Compound & Symmetry & System & Functional & Result & lab value \\
\hline
Ga$_{6}$SbBi$_{5}$ & Cm & - & PET-MAD-S 1.6 (machine-learned potential) & Voigt–Reuss–Hill shear modulus 24.93 GPa; modulus of elasticity (Hill average) 62.73 GPa; ν$_{H}$ 0.258; longitudinal sound velocity v$_{l}$ (polycrystalline) 3.318 km s⁻¹; speed of sound (shear waves, polycrystal) 1.895 km s⁻¹; Debye temperature (elastic) 198.3 K & - \\
Mg$_{2}$Zn$_{3}$O$_{5}$ & Cm & - & MACE-MPA-0 (machine-learned potential) & Voigt–Reuss–Hill shear modulus 44.66 GPa; modulus of elasticity (Hill average) 119.7 GPa & - \\
SnSi$_{3}$C$_{4}$ & R3m & - & SevenNet-0 (machine-learned potential) & Voigt–Reuss–Hill shear modulus 16.83 GPa; modulus of elasticity (Hill average) 44.73 GPa; C$_{11}$ 132.9 GPa; C$_{12}$ 45.79 GPa; C$_{13}$ 2.56 GPa; C$_{33}$ 65.39 GPa & - \\
Ga$_{6}$SbPS$_{4}$ & C2/m & - & PET-MAD-S 1.6 (machine-learned potential) & Voigt–Reuss–Hill shear modulus 15.41 GPa; modulus of elasticity (Hill average) 42.25 GPa; ν$_{H}$ 0.371; longitudinal sound velocity v$_{l}$ (polycrystalline) 3.810 km s⁻¹; speed of sound (shear waves, polycrystal) 1.726 km s⁻¹; Debye temperature (elastic) 218.2 K & - \\
Sn$_{5}$C$_{3}$ & Cm & - & PET-OMat-S (machine-learned potential) & Voigt–Reuss–Hill shear modulus 33.29 GPa; modulus of elasticity (Hill average) 85.79 GPa; ν$_{H}$ 0.289; longitudinal sound velocity v$_{l}$ (polycrystalline) 4.233 km s⁻¹; speed of sound (shear waves, polycrystal) 2.307 km s⁻¹; Debye temperature (elastic) 278.1 K & - \\
LiBaBi & P$\bar{6}$m2 & - & PET-MAD-S 1.6 (machine-learned potential) & Voigt–Reuss–Hill shear modulus 19.42 GPa; modulus of elasticity (Hill average) 46.06 GPa; C$_{11}$ 55.47 GPa; C$_{12}$ 11.68 GPa; C$_{13}$ 8.66 GPa; C$_{33}$ 51.44 GPa & - \\
GaP & F$\bar{4}$3m & at the lattice parameters of GaAs & optB88-vdW & Voigt–Reuss–Hill shear modulus 40.40 GPa; modulus of elasticity (Hill average) 88.74 GPa; C$_{11}$ 79.62 GPa; C$_{12}$ 15.42 GPa; C$_{44}$ 47.12 GPa & GaP (zincblende, F-43m): C44 = 70.47 GPa (single crystal, 300 K, n-type, 1-8e16 cm-3); unstrained GaP (F-43m): shear modulus = 56 GPa (polycrystal, 298 K), Young's modulus = 142 GPa, C12 = 62 GPa; unstrained GaP (cubic ZnS structure, F-43m): C11 = 141.2 GPa \\
Ca6GaN5 & P63/mcm & - & MACE-MPA-0 (machine-learned potential) & Voigt–Reuss–Hill shear modulus 29.23 GPa; modulus of elasticity (Hill average) 77.66 GPa; C$_{11}$ 144.0 GPa; C$_{12}$ 59.14 GPa; C$_{13}$ 29.26 GPa; C$_{33}$ 157.1 GPa & - \\